Simulation summary

| formula | symmetry | functional | result | measured |
|---|---|---|---|---|
| RbNiMoCl6 | P2221 | r2SCAN+U+rVV10 | largest atomic moment 2.07 μB; magnetisation 0.00 T; lead of parallel spins over the best other order -108 meV per magnetic atom | - |
| SrZnOSe | P6_3mc | r2SCAN+rVV10 | calculated band gap 2.6 eV | - |
| RuIrO4 | I4_1md | r2SCAN | volume 11 Å³/atom | - |
| CaGaAlSe4 | I-4 | HSE06 | calculated band gap 3.7 eV | - |
| CaMnSiO4 | Pnma | r2SCAN | largest atomic moment 4.22 μB; magnetisation 0.00 T; lead of parallel spins over the best other order -8 meV per magnetic atom | - |
| KWF7 | Fmm2 | r2SCAN | magnetic moment 0.0 μB/atom | - |
| Cs3BiTe3 | Cmc2_1 | PBE | calculated least direct gap 1.36 eV | - |
| K2Ti(BO3)2 | R-3m | r2SCAN | volume 12 Å³/atom | - |
| Ba2CrTcO6 | Fm-3m | r2SCAN+U | volume 13 Å³/atom | - |
| NaMnHS | Cc | r2SCAN+rVV10 | volume 17 Å³/atom | - |
| CsCu2F5 | C2/c | r2SCAN | largest altermagnetic splitting 0.23 eV; mean altermagnetic splitting 0.049 eV; lead of the best altermagnetic order over the best other 5.8 meV per magnetic atom | - |
| Ba2CuO2Cl | R-3m | PBE | volume 26 Å³/atom | volume 24.99 Å³/atom (diffraction) |
| Ba2(C2O4)F2 | C2/m | r2SCAN+rVV10 | formation energy -2.7 eV/atom | - |
| TaRe3Al4 | P4mm | r2SCAN | volume 15 Å³/atom | - |
| KGeH3 | R3m | r2SCAN | calculated least direct gap 3.41 eV | - |
| CsNa2Br3 | Immm | HSE06 | calculated band gap 5.2 eV | - |